Ni4BGe in P4/mmm
functional: HSE06
lowest Γ-point phonon frequency excluding acoustic modes (imaginary reported as negative): 128.1 cm⁻¹

rhombohedral magnesium tungsten oxide (Mg3WO6) in R3, no. 146
functional: MACE-MPA-0 (machine-learned potential)
bulk elastic modulus: 140 GPa

UReB3 in P63/mmc, +3.6% biaxial strain in the (0001) plane, other dimensions held
functional: HSE06
calculated energy band gap: 0.00 eV

hexagonal lead selenide (PbSe) in P63mc, no. 186
functional: LDA
V/N: 29.3 Å³/atom
experimental value: PbSe (Fm-3m): volume = 28.45 Å³/atom (120 K, diffraction)

chalcopyrite AgGaS2
functional: SCAN
V/N: 21.6 Å³/atom
experimental value: volume = 21.30 Å³/atom (diffraction)

trigonal chromium tantalum niobium nitride (CrTaNbN3) in P3m1, no. 156
functional: PET-OMat-S (machine-learned potential)
c44: 152.4 GPa
polycrystalline Poisson's ratio ν (Hill average): 0.327
v_L (polycrystal): 6.359 km s⁻¹
v_t (polycrystal): 3.223 km s⁻¹
Debye temperature from elastic constants: 496.9 K

MgHg2ZnTe4 in R3m, R3m order with 10% unlike pairs
functional: PBEsol+D3
remark: doubtful: it includes the strain energy of another functional's geometry
formation enthalpy: -0.27 eV atom⁻¹

orthorhombic nickel platinum telluride (NiPt3Te4) in Fmmm, no. 69, biaxially strained by +1% in the (001) plane
functional: MACE-MPA-0 (machine-learned potential)
V/N: 26.5 Å³/atom

trigonal CdZn3S3Se in P3m1, no. 156
functional: WC
remark: without LO-TO splitting
maximum zone-center phonon frequency (no LO-TO splitting): 336 cm⁻¹

tetragonal niobium cobalt germanide (NbCo4Ge3) in I4/mmm, no. 139
functional: rMS-RPBEl
total magnetic moment per atom: 0.36 μ_B/atom

orthorhombic In5As3S3 in Pmm2, no. 25
functional: PBEsol
remark: doubtful: the gap is so narrow that the bands may be inverted
electron effective mass: 0.06 m_0

NpAs in Fm-3m
functional: PBEsol+SOC
D(E) averaged from about 0.2 eV below to about 0.2 eV above E_F: 2.745 states/eV per atom
largest on-site spin moment: 3.104 Bohr magnetons
maximum absolute local orbital moment: 3.662 Bohr magnetons
experimental value: ordered moment = 2.5 μB (NaCl type, single crystal, for Np, field-induced ferromagnetic state at 50 kOe, neutron diffraction)

cubic indium germanide (InGe) in F-43m, no. 216
functional: r²SCAN
remark: without LO-TO splitting
maximum zone-center phonon frequency (no LO-TO splitting): 169 cm⁻¹

rhombohedral scandium tungsten nitride (ScWN3) in R3c, no. 161
functional: PET-OMat-S (machine-learned potential)
remark: doubtful: the cell is unstable against strain in DFT
c44: 34.38 GPa
polycrystalline Poisson's ratio ν (Hill average): 0.373
v_L (polycrystal): 5.851 km s⁻¹
v_t (polycrystal): 2.632 km s⁻¹
Debye temperature from elastic constants: 389.3 K

trigonal WMo3SSe7 in P3m1, no. 156
functional: HSE12s
calculated energy band gap: 0.87 eV

CsKAl2Pb2 in P4mm, on the lattice of CsKIn2Pb2
functional: TPSS
D(E) averaged from about 0.2 eV below to about 0.2 eV above E_F: 0.386 states/eV per atom

hexagonal CaZnPH in P63mc, no. 186
functional: MACE-MPA-0 (machine-learned potential)
lowest Γ-point phonon frequency excluding acoustic modes (imaginary reported as negative): 89.81 cm⁻¹

monoclinic hafnium zirconium titanium nitride (HfZrTiN3) in P2/m, no. 10
functional: PBEsol
formation enthalpy: -1.94 eV atom⁻¹

orthorhombic strontium magnesium zinc antimonide (SrMgZnSb2) in Cmc21, no. 36
functional: PBEsol
formation enthalpy: -0.59 eV atom⁻¹

Ge2Bi2S2Te3 in R3m, -0.8% biaxial strain in the (0001) plane
functional: rev-vdW-DF2
electron effective mass: 0.22 m_0

CrGa2 in P6/mmm
functional: PET-OMat-S (machine-learned potential)
formation enthalpy: 0.18 eV atom⁻¹

tetragonal intermetallic CoAuAgIn in I-4m2, no. 119, under an applied pressure of 6 GPa
functional: r2SCAN+rVV10
remark: doubtful
V/N: 16.0 Å³/atom

trigonal vanadium cobalt nickel silicide (V3CoNi2Si3) in P3m1, no. 156
functional: SevenNet-0 (machine-learned potential)
remark: without LO-TO splitting
maximum zone-center phonon frequency (no LO-TO splitting): 390 cm⁻¹

monoclinic C5H5Cl3Ti in P21/m, no. 11, under an applied pressure of 0.5 GPa
functional: HSE06+D3(BJ)
remark: doubtful
electron effective mass: 3.63 m_0